First-principles data

compound; symmetry; method; V/N [Å^3/atom]; observed
cubic InN; F-43m, No. 216; r²SCAN; 15.6; InN (P63mc): volume = 15.39 Å³/atom (diffraction)
PtSiS; Pmn21; r²SCAN+rVV10; 16.7; -
Mn2Fe3Al3; C2/m; r²SCAN; 12.8; -
trigonal CoCuAl₃; P3m1, No. 156; r²SCAN; 13.9; -